First-principles data

When the (321) facet of La12Ni6Pb (Im-3) (nonmagnetic calculation) is calculated with r2SCAN, the E_surf is 0.86 J/m2. We ran r2SCAN on NaCuO2 (C2/m) and found that its V/N is 11.4 Å³ per atom. In the lab, it shows a volume of 11.45 Å³/atom (diffraction).